When Ba$_{4}$B$_{11}$O$_{20}$F (Cmc2$_{1}$) is calculated with revTPSS, the atomic volume is 12 Å3/atom. Experiment gives it a volume of 12.04 Å³/atom (296 K, diffraction). When tetragonal Mn2B (I4/mcm) is calculated with r²SCAN, the atomic volume is 9 Å3/atom. As measured, it has a volume of 9.29 Å³/atom (diffraction). When witherite (BaCO3) (Pnma) is calculated with PBE+D3, the atomic volume is 15 Å3/atom. As measured, it has a volume of 15.23 Å³/atom (diffraction). We ran RPBE on TbScO$_{3}$ (Pnma) and found that its atomic volume is 13 Å3/atom. Experiment gives it a volume of 12.39 Å³/atom (diffraction). We ran PET-MAD (a learned potential that was trained on r2SCAN), at its own relaxed structure and not DFT's on B$_{4}$C (Cm) and found that its atomic volume is 7 Å3/atom. When NaB$_{15}$ (Imma) is calculated with HSE06, the atomic volume is 8 Å3/atom. In the lab, it shows a volume of 7.92 Å³/atom (diffraction). We ran PBE0 on 2H-SnS$_{2}$ and found that its atomic volume is 26 Å3/atom. When spinel LiTi$_{2}$O$_{4}$ is calculated with PBE, the atomic volume is 11 Å3/atom. Experimentally, LiTi2O4 (Fd-3m) has a volume of 10.55 Å³/atom (diffraction). We ran r2SCAN0 on Pd2In3 (P-3m1) and found that its atomic volume is 20 Å3/atom. When sulvanite-type Cu$_{3}$NbS$_{4}$ is calculated with HSE06, the atomic volume is 22 Å3/atom. Measurements on it find a volume of 20.80 Å³/atom (294 K, diffraction). We ran BEEF-vdW on orthorhombic PdSe$_{2}$ and found that its atomic volume is 24 Å3/atom. When it is measured, the volume is 21.20 Å³/atom (diffraction). We ran revPBE on YbFe$_{2}$O$_{4}$ (R$\bar{3}$m) and found that its atomic volume is 13 Å3/atom. Experimentally, YbFe2O4 (R-3m) has a volume of 12.33 Å³/atom (diffraction). When Ca(OH)2 (P-3m1) is calculated with r2SCAN+D3, the atomic volume is 10 Å3/atom. Experimentally, it has a volume of 10.97 Å³/atom (298 K, diffraction). When chalcopyrite ZnSiAs$_{2}$ is calculated with HSE06, the atomic volume is 22 Å3/atom. When CaFeSi$_{2}$O$_{6}$ (C2/c) is calculated with vdW-DF3-opt2, the atomic volume is 11 Å3/atom. When it is measured, the volume is 11.23 Å³/atom (100 K, diffraction). We ran HSE06 on B2 ScIr and found that its atomic volume is 16 Å3/atom. Experiment gives it a volume of 16.48 Å³/atom (diffraction).